Within DFT-HSE06, RhV₄Nb (F4̄3m, #216) (uniaxial strain ε = +3% along [001]) is found to have a calculated band gap of 0.00 eV.
Pb2BiInS5 (Cmc21) was studied in DFT-PBEsol, where its calculated smallest direct gap equals 1.415 eV.
Experiment gives GaAs (F-43m) a volume of 22.59 Å³/atom (diffraction). wurtzite GaAs was studied in GFN1-xTB (tight binding), where its volume equals 24.1 Å³/atom.
NiPt₂Co₃Pd₂ (I4̄m2, #119) was studied in r2SCAN+rVV10, where its spin polarisation near the Fermi level equals -69.63 % and its largest spin moment on one atom equals 2.256 μB.
As measured, unstrained Si (phase not stated) has an electron mass of 0.19 m_e (smallest effective mass). Within GFN1-xTB (tight binding), Si (C2/m, #12) ((010) in-plane biaxial strain of +3.6%, no out-of-plane cell relaxation) (remark: doubtful) is found to have a mean electron mass of 0.39 m_e.
Ga₄SbAs₃ (Cm, #8) was studied in r2SCAN+SOC, where its energy of formation equals -0.36 eV/atom.
Y₂Se₃ (P3̄m1, #164) (applied [11̄00]–[0001] shear of +1.5%) was studied in DFT (LDA), where its onset of strong absorption (10 per μm) equals 2.121 eV, its reflectance at 589 nm equals 34.35 %, its refractive index at 589 nm equals 3.773, its extinction coefficient at 589 nm equals 0.453, its refractive index at 193 nm equals 1.559 and its extinction coefficient at 193 nm equals 2.209.
Within EV93, AlCu₅Ni₆ (Immm, #71) is found to have a calculated band gap of 0.00 eV.